Simulation summary

r2SCAN+D3(BJ) predicts that MoSe2 (P21/m) has a formation enthalpy of -0.6 eV atom⁻¹. As measured, MoSe2 (P63/mmc) has a formation enthalpy of -234.2 kJ/mol (powder, 298.15 K, fluorine-combustion calorimetry).

OFR2 predicts that the indium tin telluride In2SnTe (I-42d) (remark: doubtful: it includes the strain energy of another functional's geometry) has a formation enthalpy of -0.2 eV atom⁻¹.

SG4 gives SnSe2 (P21/c) (remark: doubtful: it includes the strain energy of another functional's geometry) a formation enthalpy of -0.3 eV atom⁻¹. In the lab, SnSe2 (P-3m1) shows a formation enthalpy of -124.7 kJ/mol (298 K).

r2SCAN meta-GGA predicts that the titanium chromium carbide Ti2Cr2C3 (R3m) (remark: doubtful: it includes the strain energy of another functional's geometry) has a formation enthalpy of -0.3 eV atom⁻¹.

DFT (PBEsol) gives Ti2Nb2WRu3 (P4mm) a formation enthalpy of -0.4 eV atom⁻¹.

DFT (PBEsol) predicts that intermetallic Hf3Ti2In3 (Immm) has a formation enthalpy of -0.2 eV atom⁻¹.

r2SCAN+rVV10 gives Fe4STe3 (P4mm) a formation enthalpy of -0.1 eV atom⁻¹.

rev-vdW-DF2 gives pyrite-type manganese ditelluride a formation enthalpy of -0.1 eV atom⁻¹. When it is measured, the formation enthalpy is -0.4339 eV/atom.

DFT-LDA gives intermetallic FePt2Zn (P4/mmm) a formation enthalpy of -0.4 eV atom⁻¹.

r2SCAN meta-GGA gives zinc monoselenide (P63/mmc) a formation enthalpy of -0.5 eV atom⁻¹. In the lab, ZnSe (F-43m) shows a formation enthalpy of -164.54 kJ/mol (298 K).

DFT-LDA predicts that Li2TlICl2 (I-42m) has a formation enthalpy of -1.6 eV atom⁻¹.

vdW-DF-cx predicts that the barium strontium rhodium hydride BaSrRhH5 (Imm2) has a formation enthalpy of -0.7 eV atom⁻¹.

optPBE-vdW gives the lanthanum ruthenium carbide LaRuC2 (P41) (remark: doubtful: it includes the strain energy of another functional's geometry) a formation enthalpy of -0.3 eV atom⁻¹.

SCAN+rVV10 gives the cadmium mercury zinc selenide CdHg2Zn3Se6 (Pmm2) (remark: doubtful: it includes the strain energy of another functional's geometry) a formation enthalpy of -0.5 eV atom⁻¹.

HSE06 hybrid DFT predicts that the strontium palladium copper germanide SrPdCuGe2 (I-4m2) (remark: doubtful: it includes the strain energy of another functional's geometry) has a formation enthalpy of -0.6 eV atom⁻¹.

RPA@r2SCAN predicts that sodium monoxide (P-3m1) has a formation enthalpy of -1.3 eV atom⁻¹. As measured, Na2O (Fm-3m) has a formation enthalpy of -415.9 kJ/mol, or -1.437 eV/atom (298 K).

DFT (PBEsol) gives intermetallic Sc3CuPt (P2/m) a formation enthalpy of -0.6 eV atom⁻¹.

DFT (PBEsol) gives YSc2InN (P4/mmm) a formation enthalpy of -1.2 eV atom⁻¹.

r2SCAN meta-GGA predicts that Cs8AgAuBr6 (Immm) has a formation enthalpy of -1.6 eV atom⁻¹.

MACE-MPA-0 (machine-learned potential) gives intermetallic TiVCo4 (F-43m) a formation enthalpy of -0.2 eV atom⁻¹.

OFR2 gives MAX-phase niobium gallium carbide a formation enthalpy of -0.6 eV atom⁻¹.

r2SCAN meta-GGA gives Al5P2As2Sb (C2) a formation enthalpy of -0.6 eV atom⁻¹.

DFT (PBEsol) gives AlIn2AsSb2 (F222) a formation enthalpy of 0.0 eV atom⁻¹.

rev-vdW-DF2 gives YRu2Cd3 (P6/mmm) (remark: doubtful: it includes the strain energy of another functional's geometry) a formation enthalpy of 0.2 eV atom⁻¹.